Calculated properties

* ordered Hf₀.₅Ti₀.₅O₂ [No. 7], (010) plane strained biaxially by -1%: PBEsol (remark: doubtful) orientationally averaged effective hole mass (harmonic average) 2.071 mₑ
* Au₂CuIn [No. 123], (001) plane strained biaxially by +3%: PBEsol density of states within about 0.2 eV of the Fermi energy 0.296 states/eV per atom, average band velocity magnitude at EF 11.47 10⁵ m/s
* CdZn₂O₃ [No. 156]: optB86b-vdW (remark: doubtful: it includes the strain energy of another functional's geometry) formation energy from the elements -1.4 eV atom⁻¹
* Ta₃WC₂N₂ [No. 8]: PBEsol (remark: doubtful: it includes the strain energy of another functional's geometry) formation energy from the elements -0.8 eV atom⁻¹
* half-Heusler yttrium platinum bismuthide, +2% [111] uniaxial strain, lateral dimensions fixed: PBE lowest zone-center optical phonon frequency (negative if imaginary) 98.82 cm⁻¹
* Ti₃MoCo₈ [No. 160]: SevenNet-l3i5 (machine-learned potential) formation energy from the elements -0.3 eV atom⁻¹
* MoCo₂ [No. 194]: PET-OMat-S (machine-learned potential) formation energy from the elements 0.0 eV atom⁻¹
* PtFe [No. 166]: revTPSS magnetic moment per atom 1.6 μ_B/atom [experiment: PtFe (P4/mmm): saturation moment per atom = 1.7 μB (magnetization)]
* CaMg₉Co₂ [No. 191]: PBEsol lattice constant a 8.785 Å, c 3.955 Å, theoretical density 2.367 g cm⁻³, average nearest-neighbor distance 2.716 Å, shortest bond length from Mg to its first coordination sphere 2.536 Å, longest Mg–X distance (X = first-shell neighbor) 3.256 Å
* CdMnSSe [P3m1], spins alternating (0001) planes: PBE largest single-site spin moment (m_max) 4.304 μB, energy referenced to the solution from a ferromagnetic initial guess -14.60 meV per Mn atom
* SrCuOS [No. 6], -3% strain applied along the [100] axis: MACE-MPA-0 (machine-learned potential) atomic volume 18 Å³ per atom
* CoPdTe₄ [No. 10], -2.4% (001) biaxial strain, out-of-plane dimension fixed: PBE density of states within about 0.2 eV of the Fermi energy 0.390 states/eV per atom
* CuS [P42/mmc], at 10 GPa: LDA atomic volume 16 Å³ per atom [experiment: CuS (P63/mmc) at ambient pressure: volume = 16.97 Å³/atom (diffraction)]
* HfWSi [No. 216]: PBEsol lowest zone-center optical phonon frequency (negative if imaginary) 117.0 cm⁻¹
* cubic lutetium dihydride, -3% (001) biaxial strain, out-of-plane dimension fixed: PBEsol lowest zone-center optical phonon frequency (negative if imaginary) 1078 cm⁻¹
* WP (tungsten phosphide) [No. 187]: LDA atomic volume 14 Å³ per atom [experiment: WP (Pnma): volume = 14.39 Å³/atom (diffraction)]
* ZnSnO₂ [No. 11]: PBE+D3(BJ) calculated E_gap 0.9 eV
* InCrV₂O₈ [No. 12]: PET-OMat-S (machine-learned potential) compression modulus 84 GPa
* SrCdP [No. 187]: PBE formation energy from the elements -0.6 eV atom⁻¹
* K₄InTaCl₁₂ [No. 166]: HSE06 calculated smallest direct gap 2.844 eV
* VNbS₂Se₂ [No. 187], under 1.5 GPa pressure: PBE+D3(BJ) magnetic moment per atom 0.2 μ_B/atom
* Sn2Ge2SeTe3 [Cm], +1.6% uniaxial strain along [001]: AM05 conduction-band effective mass 0.15 mₑ
* Zr₂NbO₆ [No. 71]: PW91 density of states within about 0.2 eV of the Fermi energy 0.631 states/eV per atom
* 24R-zinc sulfide, +1% strain applied along the [0001] axis: Stillinger-Weber (force field) elastic strain energy 0.382 meV atom⁻¹, applied uniaxial stress (σ > 0 for tension) 0.622 GPa
* PdNi₆ [No. 71], (010) plane strained biaxially by -0.8%: revPBE magnetic moment per atom 0.6 μ_B/atom
* ordered PtGe₀.₁₂₅Si₀.₈₇₅ [No. 6], (100) plane strained biaxially by +3%: PBEsol longest Pt–X distance (X = first-shell neighbor) 3.086 Å, ε⊥ (normal to the (100) plane) -2.733 %
* InAlPAs [No. 160], +2.25% shear deformation between [11̄00] and [0001]: MACE-MPA-0 (machine-learned potential) (remark: without LO-TO splitting) highest optical phonon frequency at Γ 364 cm⁻¹
* CaSnO₂ [No. 99]: rev-vdW-DF2 lattice constant a 3.971 Å, c 4.443 Å, theoretical density 4.521 g cm⁻³, average nearest-neighbor distance 2.216 Å
* GeSi₂ [No. 8]: PET-OMat-S (machine-learned potential) atomic volume 21 Å³ per atom
* GdFeO3-type lanthanum vanadite: PBE atomic volume 12 Å³ per atom [experiment: volume = 12.11 Å³/atom (diffraction)]
* Sr₂TiOsS₆ [No. 87]: LAK calculated E_gap 0.0 eV
* Ru₄Pb₃Si [No. 146]: RPBE (remark: doubtful: it includes the strain energy of another functional's geometry) formation energy from the elements 0.3 eV atom⁻¹